First-principles data

Task: estimate the optB88-vdW result for Mo3ReS8 (Pmm2) (+1.5% uniaxial strain along [010]).
Answer: computed band gap 0.0 eV

Task: estimate the DFT (PBEsol) result for HfZrO4 (Pban).
Answer: computed band gap 4.2 eV

Task: estimate the HSE06@PBE result for beta-tin monosulfide (No. 63).
Answer: computed band gap 0.7 eV
Experimentally, SnS (Pnma) has a band gap of 1.1 eV.

Q: What does GW (G0W0 from PBE) give for Mo2S3Se (P3m1)?
A: The computed band gap is 1.1 eV.
Experimentally, Mo2S3Se (alloy, P63/mmc) has an optical gap of 1.79 eV (1 layer, photoluminescence).

Q: What does DFT (PBE) give for HfO10Y4Zr (No. 38) (+0.75% isotropic strain within the (100) plane)?
A: The computed band gap is 4.3 eV.

Q: What does RPBE give for GeNi3Pd3Si2 (No. 174)?
A: The computed band gap is 0.0 eV.

Q: What does HSE06@PBE give for chalcopyrite silver aluminum telluride (+0.75% isotropic strain within the (001) plane)?
A: The computed band gap is 1.8 eV.
Experiment gives unstrained AgAlTe2 (chalcopyrite, I-42d) a band gap of 2.27 eV (direct).

Task: estimate the DFT (PBE) result for CO8Sn3 (No. 156) (lattice parameters set to Sn3SiO8 values).
Answer: computed band gap 0.0 eV

Q: What does DFT (PBEsol) give for Mg7Mn (No. 225) (lattice parameters set to Mg7Ti values)?
A: The computed band gap is 0.0 eV.

Task: estimate the HSE06@PBE result for AlBiO3 (No. 167).
Answer: computed band gap 3.6 eV

Q: What does WC give for a two-dimensional (2D) nanosheet of Hf2S3Se3Ti (+3% in-plane biaxial strain)?
A: The computed band gap is 0.6 eV.

Q: What does DFT (PBEsol) give for CsF6ScTl2 (No. 87) (P = 2 GPa)?
A: The computed band gap is 3.9 eV.

Task: estimate the HSE06@PBE result for B2GaN3 (No. 44) (+1.6% biaxial strain parallel to (001), zero out-of-plane strain).
Answer: computed band gap 4.3 eV

Q: What does HSE06@PBE give for Al3O6Y (No. 146) (+0.8% [0001] uniaxial strain)?
A: The computed band gap is 7.0 eV.

Task: estimate the RPBE result for ordered Si0.5Ge0.5 (No. 51).
Answer: computed band gap 0.5 eV
Experimentally, Si0.5Ge0.5 (alloy, amorphous) has an optical gap of 1.43 eV (film, hydrogenated a-Si,Ge:H, about 50 at.% Ge, magnetron sputtered, Tauc plot).

Q: What does HSE06@PBE give for Al4SSeTe2 (No. 157)?
A: The computed band gap is 1.5 eV.

Task: estimate the HSE06@PBE result for GeHf2O6 (No. 21) (P = 2 GPa).
Answer: computed band gap 6.2 eV

Q: What does HSE06@PBE give for NaLiTaNbO6 (R3) (+3.6% biaxial strain in the (0001) plane)?
A: The computed band gap is 4.9 eV.

Q: What does HSE06 hybrid DFT give for InAs (indium arsenide) (+0.75% [111] uniaxial strain)?
A: The computed band gap is 0.4 eV.
In the lab, unstrained InAs (zinc blende, F-43m) shows a band gap of 0.36 eV.

Task: estimate the DFT (PBE) result for Cd2Se4TeZn3 (No. 44) (+1.5% isotropic strain within the (001) plane).
Answer: computed band gap 0.5 eV

Task: estimate the GW (G0W0 from PBE) result for B1 barium telluride.
Answer: computed band gap 2.7 eV

Q: What does DFT (PBEsol) give for WMoC2 (P63/mmc) (-1.5% biaxial strain in the (0001) plane)?
A: The computed band gap is 0.0 eV.
In the lab, unstrained WMoC2 (hexagonal, P-6m2) shows a band gap of 0 eV (a metal, no gap).

Task: estimate the B3LYP result for CuNa3O3 (No. 136) (+1.5% biaxial strain parallel to (110), zero out-of-plane strain).
Answer: computed band gap 3.0 eV

Q: What does DFT (PBE) give for WSiC2 (P3m1) (-1% uniaxial strain along [11-20])?
A: The computed band gap is 0.0 eV.